Computed values

- 1T-NiTe2 [P-3m1]: r²SCAN shear modulus μ 20 GPa, E-modulus 53 GPa
- ReK2Br6 [I4/m, No. 87]: r²SCAN+rVV10 shear modulus μ 7 GPa, E-modulus 18 GPa
- CoWSi [Imma, No. 74]: r²SCAN shear modulus μ 188 GPa, E-modulus 469 GPa
- ordered BaAl2Ge0.5Si1.5 [P4mm, No. 99]: r²SCAN shear modulus μ 24 GPa, E-modulus 63 GPa
- CoNi2NaO6 [C2/m, No. 12]: r²SCAN+rVV10 shear modulus μ 59 GPa, E-modulus 148 GPa
- Ni3SiH [P4/mbm, No. 127]: r²SCAN shear modulus μ 74 GPa, E-modulus 200 GPa
- LaCuPb [P63/mmc]: r²SCAN shear modulus μ 40 GPa, E-modulus 100 GPa
- cubic TaNaO3: r²SCAN shear modulus μ 121.8 GPa, E-modulus 307 GPa
- GaTl2KF6 [R-3, No. 148]: r²SCAN+rVV10 shear modulus μ 8 GPa, E-modulus 24 GPa
- Cr2O3 [R-3c]: r²SCAN+U shear modulus μ 120 GPa, E-modulus 308 GPa; vs measured: shear modulus = 129 GPa, Young's modulus = 276 GPa (possibly elevated)
- Al2CO [Pna2_1, No. 33]: GGA-PBE shear modulus μ 83 GPa, E-modulus 209 GPa
- tetragonal KN3: r²SCAN+rVV10 shear modulus μ 15 GPa, E-modulus 39 GPa
- Tl8Rb2S5 [C2/m, No. 12]: r²SCAN+rVV10 shear modulus μ 8 GPa, E-modulus 21 GPa
- Th2CoSi3 [P6/mmm]: r²SCAN shear modulus μ 87 GPa, E-modulus 213 GPa
- V2CeCaO8 [I-4m2, No. 119]: r²SCAN shear modulus μ 43 GPa, E-modulus 115 GPa
- EuTiO3 [Pm-3m]: GGA-PBE shear modulus μ 99.9 GPa, E-modulus 252 GPa; vs measured: Young's modulus = 280 GPa (from the resonant ultrasound elastic moduli of Li et al.)
- Fe2BaS3 [Amm2, No. 38]: r²SCAN+rVV10 shear modulus μ 21 GPa, E-modulus 55 GPa
- Zr3PbO8 [P1, No. 1]: r²SCAN shear modulus μ 83 GPa, E-modulus 207 GPa
- AlYbLiF6 [P-31c, No. 163]: r²SCAN shear modulus μ 37.2 GPa, E-modulus 96 GPa
- BaSrTiGeO6 [R3m]: r²SCAN shear modulus μ 119 GPa, E-modulus 293 GPa
- PbEuLi2 [Fm-3m, No. 225]: r²SCAN+rVV10 shear modulus μ 27.1 GPa, E-modulus 64 GPa
- Gd2PtSb2 [P63mc]: r²SCAN shear modulus μ 38 GPa, E-modulus 100 GPa
- InAgLu [P-62m, No. 189], spin polarization neglected: r²SCAN shear modulus μ 42 GPa, E-modulus 108 GPa
- LiMo2O4 [C2/m]: r²SCAN+rVV10 shear modulus μ 75.7 GPa, E-modulus 190 GPa